DFT results

MS2 predicts that HfZrV2Ge2 [P4mm] has a density of states N(E) averaged over approximately EF ± 0.4 eV of 0.477 states/eV per atom.
r²SCAN predicts that Y3AlN [Pm-3m] has a density of states N(E) averaged over approximately EF ± 0.4 eV of 0.382 states/eV per atom, a shear modulus (VRH average) of 72.15 GPa, a VRH Young's modulus of 172.2 GPa, a C11 of 194.2 GPa, a C12 of 43.33 GPa and a C44 of 70.05 GPa.
LDA predicts that Ta3VRh4 [I4/mmm] has a density of states N(E) averaged over approximately EF ± 0.4 eV of 0.912 states/eV per atom.
Experiment gives MnCo2Sn (L2_1, Fm-3m) an ordered moment of 3.6 μB (for Mn). HSE06 gives MnCo2Sn [P4/mmm] a density of states N(E) averaged over approximately EF ± 0.4 eV of 0.440 states/eV per atom, a near-EF spin polarization of -34.63 % and a largest local magnetic moment (spin contribution) of 4.062 μB.
LDA gives In4SbAs3 [Pm-3m] a density of states N(E) averaged over approximately EF ± 0.4 eV of 0.521 states/eV per atom, a highest zone-center phonon frequency of the computed cell of 178.0 1/cm and an InAs–InSb mixing energy (Fm-3m endmembers as reference) of 37.08 meV atom⁻¹.
r2SCAN+D3(BJ) predicts that HfPd3Zn2 [P4/mmm] has a density of states N(E) averaged over approximately EF ± 0.4 eV of 0.399 states/eV per atom.
r²SCAN predicts that In3Al3N2As4 [P3m1] has a density of states N(E) averaged over approximately EF ± 0.4 eV of 0.054 states/eV per atom.
WC gives MgYIn2O [P4/mmm] a density of states N(E) averaged over approximately EF ± 0.4 eV of 0.462 states/eV per atom.
r²SCAN predicts that AlNb2W3 [P2/m] has a density of states N(E) averaged over approximately EF ± 0.4 eV of 0.660 states/eV per atom and a highest zone-center phonon frequency of the computed cell of 334.5 1/cm.
r²SCAN predicts that NiCu [C2/m] has a density of states N(E) averaged over approximately EF ± 0.4 eV of 1.072 states/eV per atom and a highest zone-center phonon frequency of the computed cell of 293.6 1/cm.
PBEsol gives Ru2Ni4Al3Ge3 [I4/mmm] a density of states N(E) averaged over approximately EF ± 0.4 eV of 0.431 states/eV per atom, a shear modulus (VRH average) of 56.91 GPa, a VRH Young's modulus of 154.8 GPa, a highest zone-center phonon frequency of the computed cell of 341.5 1/cm, a ν (Hill average) of 0.360 and a longitudinal wave velocity of the polycrystalline aggregate of 5.622 km/s.
vdW-DF3-opt2 predicts that CuPSe [Pnma] has a density of states N(E) averaged over approximately EF ± 0.4 eV of 0.205 states/eV per atom.
r²SCAN gives Nb3SeTe8 [C2/m] a density of states N(E) averaged over approximately EF ± 0.4 eV of 0.636 states/eV per atom.
OFR2 predicts that Mg5CdPt4Au2 [I4/mmm] (under 5 GPa pressure) has a density of states N(E) averaged over approximately EF ± 0.4 eV of 0.238 states/eV per atom.
BEEF-vdW gives Sc2BN3 [C2/m] a density of states N(E) averaged over approximately EF ± 0.4 eV of 0.146 states/eV per atom.
r²SCAN gives ZrTi3Si4 [Cm] a density of states N(E) averaged over approximately EF ± 0.4 eV of 0.422 states/eV per atom, a highest zone-center phonon frequency of the computed cell of 467.6 1/cm and a ZrSi–TiSi mixing energy (Cmcm endmembers as reference) of 35.45 meV atom⁻¹.
r²SCAN predicts that Sn3PbGe4Si4 [P1] has a density of states N(E) averaged over approximately EF ± 0.4 eV of 0.054 states/eV per atom, a highest zone-center phonon frequency of the computed cell of 423.0 1/cm and a SnGeSi–PbGeSi mixing energy (C2/m endmembers as reference) of 4.067 meV atom⁻¹.
r²SCAN predicts that Ta3Ga3B [Imm2] has a density of states N(E) averaged over approximately EF ± 0.4 eV of 0.336 states/eV per atom and a highest zone-center phonon frequency of the computed cell of 641.0 1/cm.
PBEsol gives In2Al5As6Bi [R3m] a density of states N(E) averaged over approximately EF ± 0.4 eV of 0.136 states/eV per atom.
r²SCAN predicts that TiSi4TaC6 [P3m1] (ε_biax = +2.4% in the (10-10) plane) (remark: doubtful: the average over energy may be far from the value at the Fermi level itself, and can even change the other way) has a density of states N(E) averaged over approximately EF ± 0.4 eV of 0.177 states/eV per atom.
r²SCAN gives Nb2W [C2/m] a density of states N(E) averaged over approximately EF ± 0.4 eV of 0.940 states/eV per atom.
HSE06 predicts that SrAu2AgZn2 [C2/m] has a density of states N(E) averaged over approximately EF ± 0.4 eV of 0.311 states/eV per atom.
HSE06 predicts that Ba3MgZn2Cu6 [C2/m] (remark: doubtful) has a density of states N(E) averaged over approximately EF ± 0.4 eV of 0.434 states/eV per atom.
r²SCAN predicts that Co3IrNi [Cm] has a density of states N(E) averaged over approximately EF ± 0.4 eV of 0.871 states/eV per atom, a near-EF spin polarization of -59.28 %, a highest zone-center phonon frequency of the computed cell of 255.2 1/cm, a largest local magnetic moment (spin contribution) of 2.026 μB and an Ir4Ni–Co4Ni mixing energy (I4/m endmembers as reference) of 4.676 meV atom⁻¹.
PBEsol predicts that TaNbN2 [P-6] has a density of states N(E) averaged over approximately EF ± 0.4 eV of 0.168 states/eV per atom, a shear modulus (VRH average) of 186.7 GPa, a VRH Young's modulus of 469.0 GPa, a C11 of 536.0 GPa, a C12 of 219.1 GPa and a C13 of 173.9 GPa.
r²SCAN predicts that Y2ZnAl [Immm] has a density of states N(E) averaged over approximately EF ± 0.4 eV of 0.560 states/eV per atom.
HSE06 gives InAl6Sb3As4 [C2/m] a density of states N(E) averaged over approximately EF ± 0.4 eV of 0.286 states/eV per atom.
Measurements on unstrained PtMn (P4/mmm) find an ordered moment of 4.3 μB (powder, for Mn, 295 K, neutron diffraction). HSE06 predicts that PtMn [P4/mmm] (-0.8% uniaxial strain along [001]) (remark: doubtful: the run may have ended in a false, metastable or unconverged electronic or spin state) has a density of states N(E) averaged over approximately EF ± 0.4 eV of 0.238 states/eV per atom, a highest zone-center phonon frequency of the computed cell of 226.8 1/cm and a largest local magnetic moment (spin contribution) of 4.408 μB.
HSE06 gives Co2NbSi2 [Fmmm] a density of states N(E) averaged over approximately EF ± 0.4 eV of 0.313 states/eV per atom and a highest zone-center phonon frequency of the computed cell of 561.3 1/cm.
N12 gives In2CuGa3O6 [C2/m] (+1.5% biaxial strain in the (001) plane) a density of states N(E) averaged over approximately EF ± 0.4 eV of 0.214 states/eV per atom.
revTPSS predicts that RbAgMg2Sb2 [P4mm] has a density of states N(E) averaged over approximately EF ± 0.4 eV of 0.190 states/eV per atom.
PBEsol predicts that La4Ir4NiPd [C2/m] has a density of states N(E) averaged over approximately EF ± 0.4 eV of 0.633 states/eV per atom, a shear modulus (VRH average) of 26.89 GPa, a VRH Young's modulus of 75.34 GPa, a highest zone-center phonon frequency of the computed cell of 254.6 1/cm, a La2Ir2Ni–La2Ir2Pd mixing energy (Immm endmembers as reference) of -1.246 meV atom⁻¹ and a ν (Hill average) of 0.401.